Calculated properties

## sodium ditungstate (Cmce, orthorhombic)
r²SCAN+D3 results
E$_{form}$: -2.3 eV atom⁻¹
experiment: formation enthalpy -574.8 kcal/mol (298 K)

## CsCl-type MgY
MS2 results
isotropic modulus of rigidity: 28.2 GPa
aggregate Young's modulus: 70.2 GPa
polycrystalline Poisson's ratio ν: 0.246
elastic stiffness c11: 63.1 GPa
elastic stiffness c12: 37.4 GPa
elastic stiffness c13: 37.4 GPa
experiment: shear modulus 26.8 GPa (Voigt average from measured stiffnesses), C11 53.3 GPa, C12 36.4 GPa

## perovskite KZnF3 (Pm-3m)
PBE results
remark: of the electrons alone, at long wavelengths
n: 1.54
double refraction: 0.000
experiment: refractive index 1.53 (at 589 nm)

## Al$_{2}$Mn$_{3}$O$_{12}$Si$_{3}$ (Ia$\bar{3}$d, cubic)
r2SCAN results
isotropic modulus of rigidity: 94.4 GPa
aggregate Young's modulus: 241 GPa
polycrystalline Poisson's ratio ν: 0.276
elastic stiffness c11: 309 GPa
elastic stiffness c33: 309 GPa
elastic stiffness c44: 92.5 GPa
experiment: shear modulus 96.3 GPa (Brillouin scattering), Poisson's ratio 0.274 (garnet, single crystal, 298 K, Hill average of single-crystal constants, resonance), C11 309.5 GPa (spessartite, garnet, single crystal, 298 K, 95 mol% spessartite), C44 95 GPa (295 K, Brillouin scattering)

## chromium(III) sulfate (R$\bar{3}$, rhombohedral)
PBE0 results
computed lowest direct bandgap: 5.65 eV

## szomolnokite (FeSO$_{4}$·H$_{2}$O)
BEEF-vdW results
remark: in its own antiferromagnetic order
net magnetic moment μ: 0.0 μB/atom

## B33 PtZr
revPBE+D3 results
lattice parameter a: 3.349 angstrom
b lattice parameter: 10.273 angstrom
cell length c: 4.289 angstrom

## lithiophilite (lithium manganese phosphate)
revPBE results
lattice parameter a: 10.658 angstrom
b lattice parameter: 6.220 angstrom
cell length c: 4.836 angstrom
experiment: a = 10.456 Å (olivine, powder XRD, on the paper's own axes)

## ThOTe (P4/nmm)
revPBE results
remark: it relaxed far from the starting structure
lattice parameter a: 4.047 angstrom
cell length c: 12.336 angstrom
experiment: a = 4.117, c = 7.529 Å (100 K, diffraction)

## matlockite-type lead fluorobromide
PBEsol results
isotropic modulus of rigidity: 18.5 GPa
aggregate Young's modulus: 49.1 GPa
polycrystalline Poisson's ratio ν: 0.324
elastic stiffness c11: 79.7 GPa
elastic stiffness c12: 43.4 GPa
elastic stiffness c13: 38.4 GPa

## strontium hexaboride (Pm$\bar{3}$m, cubic)
RPBE results
E$_{form}$: -0.4 eV atom⁻¹
experiment: formation enthalpy -50.4 kcal/mol (298 K)

## Cs2AgBiCl6 double perovskite (Fm-3m)
optB88-vdW results
computed VBM–CBM gap: 1.8 eV
experiment: optical gap 2.61 eV (UV-vis absorption)

## spinel cadmium ferrite
vdW-DF3-opt2 results
spin magnetic moment of Fe: 3.54 μB

## B2 iron monoaluminide
r²SCAN+D4 results
isotropic modulus of rigidity: 65.1 GPa
aggregate Young's modulus: 163 GPa
polycrystalline Poisson's ratio ν: 0.253
elastic stiffness c11: 117 GPa
elastic stiffness c12: 94.1 GPa
elastic stiffness c13: 88.5 GPa
experiment: Young's modulus 263 GPa (ordered bcc)

## tetragonal iron telluride (P4/nmm, tetragonal)
PBE+D3 results
net magnetic moment μ: 1.0 μB/atom

## barium manganite (P6$_{3}$mc, hexagonal)
LDA results
remark: in its own antiferromagnetic order
net magnetic moment μ: 0.0 μB/atom

## mohite (dicopper tin trisulfide), at the r2SCAN geometry
GLLB-SC results
computed lowest direct bandgap: 0.31 eV

## chromium germanium carbide MAX phase (P6$_{3}$/mmc, hexagonal)
LAK results
bulk modulus B$_{0}$: 137 GPa
experiment: bulk modulus 165 GPa (sound velocities)

## cadmium telluride
PBE results
ω$_{TO}$(Γ): 130 cm⁻¹
experiment: zone-centre TO phonon 141 cm⁻¹ (300 K, neutron scattering)

## LuCo3B2 (P6/mmm)
PBE+D3 results
spin magnetic moment of Co: 0.00 μB

## ordered GaSn$_{0.5}$Ge$_{0.5}$S$_{3}$ (Fdd2, orthorhombic), geometry: r2SCAN-rVV10
HISS results
computed VBM–CBM gap: 2.6 eV

## 1T-platinum disulfide
vdW-DF3-opt2 results
computed VBM–CBM gap: 0.2 eV
experiment: band gap 0.95 eV

## ilmenite NiTiO3 (R-3)
revTPSS results
remark: in its own antiferromagnetic order
net magnetic moment μ: 0.0 μB/atom
experiment: saturation moment per atom 0.446 μB (in a saturating field, 1.5 K, pulsed-field magnetisation)

## A-type praseodymium(III) oxide (P$\bar{3}$m1, trigonal)
RPBE results
E$_{form}$: -3.1 eV atom⁻¹
experiment: formation enthalpy -1820 kJ/mol, or -3.78 eV/atom (A-type (hexagonal), 298.15 K)